First-principles data

When Ga2AlPAs2 (I-4m2) (+1% biaxial strain in the (001) plane) is calculated with DFT (PBE) (remark: without LO-TO splitting), the highest-frequency Γ mode without LO–TO splitting is 371 1/cm.
In the lab, unstrained FeS2 (Pnnm) shows a highest zone-centre phonon of 455 cm⁻¹ (Raman scattering). We ran DFT (PBE) on marcasite FeS2 (Pnnm) (-1% biaxial strain in the (001) plane) (remark: without LO-TO splitting) and found that its highest-frequency Γ mode without LO–TO splitting is 467 1/cm.
When cubic InNa3 (Fm-3m) is calculated with DFT (LDA) (remark: without LO-TO splitting), the highest-frequency Γ mode without LO–TO splitting is 157 1/cm.
When Ca2ZrPbO6 (P4/mmm) is calculated with DFT (PBE) (remark: without LO-TO splitting), the highest-frequency Γ mode without LO–TO splitting is 783 1/cm.
When 2H-CuO2Sc (P63/mmc) (+0.8% biaxial strain in the (0001) plane) is calculated with DFT (PBE) (remark: without LO-TO splitting), the highest-frequency Γ mode without LO–TO splitting is 709 1/cm.
When trigonal HfSSe (P3m1) is calculated with PBE+D3(BJ) (remark: without LO-TO splitting), the highest-frequency Γ mode without LO–TO splitting is 302 1/cm.
When Sc4InN5 (R-3m) is calculated with PET-MAD-S 1.6 (machine-learned potential) (remark: without LO-TO splitting), the highest-frequency Γ mode without LO–TO splitting is 670 1/cm.
When SnSiGe2 (P3m1) is calculated with DFT (PBE) (remark: without LO-TO splitting), the highest-frequency Γ mode without LO–TO splitting is 361 1/cm.
We ran DFT (PBEsol) on B4 MgSe (+1.8% shear strain between [0001] and [11-20]) (remark: without LO-TO splitting) and found that its highest-frequency Γ mode without LO–TO splitting is 289 1/cm.
When tetragonal BiLaOS2 (-0.75% uniaxial strain along [110]) is calculated with r2SCAN+rVV10 (remark: without LO-TO splitting), the highest-frequency Γ mode without LO–TO splitting is 507 1/cm.
We ran PET-OMat-S (machine-learned potential) on cubic NTi (Fm-3m) (on the lattice of ZrN) (remark: without LO-TO splitting) and found that its highest-frequency Γ mode without LO–TO splitting is 252 1/cm.
We ran DFT (PBEsol) on SrCd2Ag (P4/mmm) (on the lattice of SrIn2Ag) (remark: without LO-TO splitting) and found that its highest-frequency Γ mode without LO–TO splitting is 110 1/cm.
When tetragonal ordered Cd0.5Zn0.5O (P-4m2) (+4.5% shear strain between [110] and [001]) is calculated with WC (remark: without LO-TO splitting), the highest-frequency Γ mode without LO–TO splitting is 508 1/cm.
When orthorhombic AlB2N3 (Fmm2) (at 2 GPa) is calculated with rVV10 (remark: without LO-TO splitting), the highest-frequency Γ mode without LO–TO splitting is 1185 1/cm.
When TaCr4C5 (R-3m) is calculated with PET-OMat-S (machine-learned potential) (remark: without LO-TO splitting), the highest-frequency Γ mode without LO–TO splitting is 630 1/cm.
We ran PET-OMat-S (machine-learned potential) on HgZnS2 (P3m1) (remark: without LO-TO splitting) and found that its highest-frequency Γ mode without LO–TO splitting is 308 1/cm.